Simulation summary

Sc2FeAl4Sn2 [I4/mmm]
functional: HSEsol
volume: 18.3 A^3/atom

NaMgSbI6 [P312]
functional: PBEsol
volume: 37.8 A^3/atom

Mg2CrTaN4 [P2/m], +1.5% axial strain in the [100] direction
functional: HSE06
largest atomic spin magnetic moment: 2.806 μB
elastic strain energy: 2.878 meV per atom
σ (uniaxial, tension positive): 6.347 GPa

U2RhIn8 [P4/mmm]
functional: HSE06
remark: not the ground state
DOS within ~0.4 eV of EF: 0.316 states/eV per atom
spin polarization P close to the Fermi level: -5.81 %
largest atomic spin magnetic moment: 2.586 μB
experimental value: ordered moment = 1.7 μB (single crystal, for U, single-crystal neutron diffraction)

PbGe4O9 [C2], +3.6% uniaxial strain along [100]
functional: OFR2
remark: doubtful
average electron effective mass: 1.48 m_0

Mg2SnSiN4 [I-42m]
functional: PBEsol
hole effective mass (harmonic mean over directions): 1.435 m_0
isotropic shear modulus μ (Hill approximation): 78.92 GPa
aggregate Young's modulus Y (VRH): 203.1 GPa
elastic modulus C11: 213.4 GPa
elastic modulus C12: 149.7 GPa

SrAu5 [P6/mmm]
functional: r²SCAN
remark: doubtful
DOS within ~0.2 eV of EF: 0.384 states/eV per atom

Ca4As2HBr [R-3m]
functional: r²SCAN
elastic modulus C13: 20.86 GPa
elastic modulus C33: 28.77 GPa
elastic modulus C44: 22.45 GPa
polycrystalline Poisson's ratio ν (Hill average): 0.255
longitudinal acoustic velocity (polycrystalline average): 4.153 km/s
vt (polycrystal): 2.384 km/s

TiHg [P4/nmm]
functional: r²SCAN
formation enthalpy: -0.03 eV atom⁻¹

ordered WS1.5Se0.5 [R3m], R3m-type order, 5% pairs of dissimilar atoms
functional: PET-OMAD-S+D3(BJ) (machine-learned potential)
volume: 17.0 A^3/atom

CdHg2Zn2S5 [R3m]
functional: Stillinger-Weber (force field)
isotropic shear modulus μ (Hill approximation): 31.49 GPa
aggregate Young's modulus Y (VRH): 83.62 GPa
elastic modulus C11: 128.2 GPa
elastic modulus C12: 59.37 GPa
elastic modulus C13: 56.03 GPa
elastic modulus C33: 129.3 GPa

Ba2Pt4CuGe3 [P-4m2]
functional: r²SCAN
formation enthalpy: -0.73 eV atom⁻¹

epsilon-Ti2N [P42/mnm], +2.4% biaxial strain in (100), no Poisson relaxation
functional: PET-OMAD-S (machine-learned potential)
elastic strain energy: 15.35 meV per atom
average in-plane stress (tensile positive): 10.23 GPa

Al4NAs3 [Pmm2]
functional: r²SCAN
crystallographic density Dx: 3.789 g cm⁻³
nearest-neighbor distance averaged over all atoms: 2.185 Å
lattice parameter along the a axis: 3.777 Å
unit-cell parameter b: 7.675 Å
lattice parameter c: 5.241 Å

RuAl5 [P-3m1]
functional: MACE-MPA-0 (machine-learned potential)
volume: 15.7 A^3/atom

Sr3Ga2O6 [R-3c]
functional: r²SCAN
calculated smallest direct gap: 2.912 eV

WRh3 [Pm-3m]
functional: r²SCAN
formation enthalpy: -0.23 eV atom⁻¹

In3GaAs3P [P4/mmm]
functional: HSE06
remark: doubtful: it includes the strain energy of another functional's geometry
formation enthalpy: -0.03 eV atom⁻¹

Mn2Pd4InBi [R-3m]
functional: r²SCAN
DOS within ~0.2 eV of EF: 0.360 states/eV per atom
spin polarization P close to the Fermi level: -13.50 %
largest atomic spin magnetic moment: 4.355 μB

HfZrTi2Se8, two-dimensional crystal, uniaxial strain of +1% in the sheet plane, transverse to the shortest primitive vector, no Poisson relaxation
functional: r²SCAN
elastic strain energy: 0.779 meV per atom
σ2D (uniaxial, tensile positive): 0.729 N/m

Y4SeS2 [R-3m]
functional: r²SCAN
elastic modulus C33: 127.9 GPa
elastic modulus C44: 42.63 GPa
polycrystalline Poisson's ratio ν (Hill average): 0.275
longitudinal acoustic velocity (polycrystalline average): 5.171 km/s
vt (polycrystal): 2.880 km/s
θD^el: 330.0 K

CaRuCuSi2 [I-4m2], -1.5% biaxial strain in (001), no Poisson relaxation
functional: PET-OMat-S (machine-learned potential)
elastic strain energy: 5.573 meV per atom
average in-plane stress (tensile positive): -3.730 GPa

Cs6BiSbS6 [R3m]
functional: PBEsol
remark: doubtful
hole effective mass (harmonic mean over directions): 2.630 m_0

TaFe4Au [F-43m]
functional: r²SCAN
total magnetic moment per atom: 1.50 μB per atom

Mg2Ta2O7 [C2/m]
functional: HSE06
strong-absorption onset (α = 10 μm⁻¹): 6.091 eV
reflectivity at 589 nm: 8.926 %
refractive index at 589 nm: 1.852
k at 589 nm: 0.000
refractive index at 193 nm: 2.535
k at 193 nm: 0.457

MgSiO3 post-perovskite [Cmcm], -1.2% axial strain in the [100] direction
functional: r2SCAN+D3(BJ)
remark: doubtful
hole effective mass (harmonic mean over directions): 1.205 m_0

HfSn2S5Se [Cm]
functional: TASK
remark: doubtful
hole effective mass (harmonic mean over directions): 0.478 m_0

Pt
functional: r²SCAN
DOS within ~0.2 eV of EF: 1.773 states/eV per atom
average electron speed at the Fermi level: 4.316 10⁵ m/s
isotropic shear modulus μ (Hill approximation): 52.61 GPa
aggregate Young's modulus Y (VRH): 148.3 GPa
elastic modulus C11: 332.1 GPa
elastic modulus C12: 244.8 GPa
experimental value: shear modulus = 60.9 GPa (fcc, 298 K, annealed), Young's modulus = 172 GPa (293 K), C11 = 346.7 GPa (single crystal, 300 K), C12 = 251 GPa (cubic, single crystal, 298 K)

NaInHfF6 [P312]
functional: PBEsol
static dielectric constant: 10.4

Li2BaNb2O7 [I4/mmm]
functional: HSE06
calculated smallest direct gap: 3.374 eV

AlPt2Cu5 [C2/m]
functional: PET-OMat-S (machine-learned potential)
bulk elastic modulus: 159 GPa

CsHBr2 [I4/mcm], +1.5% shear strain between [110] and [001]
functional: PBEsol
elastic strain energy: 0.116 meV per atom
shear stress: 0.076 GPa